Simulation summary

Within DFT (LDA), Ga4BP4Sb (R3m) (at 9 GPa) is found to have a mean atomic volume of 17.8 A^3/atom.

Within MACE-MPA-0 (machine-learned potential), BaLaIr2Ge6 (Amm2) is found to have a mean atomic volume of 21.0 A^3/atom.

Within TM, TiTaCu2 (P-6m2) (remark: doubtful: the cell isn't fully relaxed) is found to have a mean atomic volume of 14.6 A^3/atom.

Within DFT-r2SCAN, HfPtSi (Imm2) is found to have a mean atomic volume of 16.5 A^3/atom. In experiments on HfPtSi (Pnma), the volume is 15.91 Å³/atom (diffraction).

Within PET-OMat-S (machine-learned potential), Cs2ZnCl4 (I4/mmm) is found to have a mean atomic volume of 32.6 A^3/atom.

Within AM05, CuPb2P3 (Imm2) is found to have a mean atomic volume of 24.6 A^3/atom.

Within PET-OMat-S (machine-learned potential), β1-Cu3Al (Fm-3m) (-1% biaxial strain in the (111) plane) is found to have a mean atomic volume of 12.2 A^3/atom.

Within SCAN, ZrTaNbSi6 (P2) is found to have a mean atomic volume of 15.0 A^3/atom.

In2GaSb2As (P3m1) was studied in DFT-PBEsol, where its mean atomic volume equals 30.5 A^3/atom.

Within DFT-r2SCAN, α-CuGaO2 (-0.5% biaxial strain in the (10-10) plane) is found to have a mean atomic volume of 10.8 A^3/atom. In experiments on unstrained CuGaO2 (R-3m), the volume is 11.32 Å³/atom (diffraction).

Within DFT-PBEsol, V2MnIr2Ru (I4mm) is found to have a mean atomic volume of 13.5 A^3/atom.

Within DFT (LDA), Zn3SeTeS (Cc) is found to have a mean atomic volume of 22.4 A^3/atom.

Within DFT-r2SCAN, Cs2LiAlCl6 (Fm-3m) (+1.5% biaxial strain in the (111) plane) is found to have a mean atomic volume of 26.3 A^3/atom.

Within DFT-HSE06, TiMoGe2Si2 (Amm2) (-2% uniaxial strain along [001]) is found to have a mean atomic volume of 14.2 A^3/atom.

LiCuAl2Se4 (I-42m) was studied in sX-LDA, where its mean atomic volume equals 21.3 A^3/atom.

Within DFT-r2SCAN, GeSi7 (Cm) is found to have a mean atomic volume of 20.4 A^3/atom.

Within PET-OMat-S (machine-learned potential), ZrNi2Hg3 (P6/mmm) is found to have a mean atomic volume of 18.9 A^3/atom.

Within DFT-PBEsol, Sc2InGaN4 (P4mm) is found to have a mean atomic volume of 11.2 A^3/atom.

Al3PAs2 (I-4m2) (at 2 GPa) was studied in GFN1-xTB (tight binding), where its mean atomic volume equals 20.9 A^3/atom.

La4TeSe3At4 (Cm) was studied in rev-vdW-DF2, where its mean atomic volume equals 40.8 A^3/atom.

Within SevenNet-0 (machine-learned potential), Pb2O3 (P21/c) (at 4 GPa) is found to have a mean atomic volume of 15.4 A^3/atom. When Pb2O3 (P21/c) at ambient pressure is measured, the volume is 15.28 Å³/atom (diffraction).

Within PET-MAD-S 1.6 (machine-learned potential), Cs2MgI2Cl2 (I4/mmm) is found to have a mean atomic volume of 37.2 A^3/atom.

Within DFT-HSE06, TaP4 (C2/c) is found to have a mean atomic volume of 17.0 A^3/atom.

Within HSE12s, Na4Ag2PSb (Amm2) is found to have a mean atomic volume of 24.3 A^3/atom.

MgZrN2 (R-3m) was studied in vdW-DF-C09, where its mean atomic volume equals 11.5 A^3/atom.

Within r2SCAN+SOC, BaHfBi2 (R-3m) is found to have a mean atomic volume of 34.0 A^3/atom.

Within PET-OMat-S (machine-learned potential), Rb2NaInI4 (P2/m) is found to have a mean atomic volume of 45.9 A^3/atom.

Rh3PtB4 (C222) was studied in DFT-PBEsol (remark: doubtful: it relaxed to a cell whose proportions differ from the given one's by over 8%), where its mean atomic volume equals 12.9 A^3/atom.

AuSeCl (P-1) was studied in HSE06+D3(BJ), where its mean atomic volume equals 25.5 A^3/atom.

Within TM, MnAg3S4 (I-42m) is found to have a mean atomic volume of 21.1 A^3/atom.

Within MACE-MPA-0+D3(BJ) (machine-learned potential), CuV2O6 (P-1) is found to have a mean atomic volume of 12.3 A^3/atom.

PdPtAuCu2 (Cm) (at 10 GPa) was studied in vdW-DF3-opt1, where its mean atomic volume equals 13.5 A^3/atom.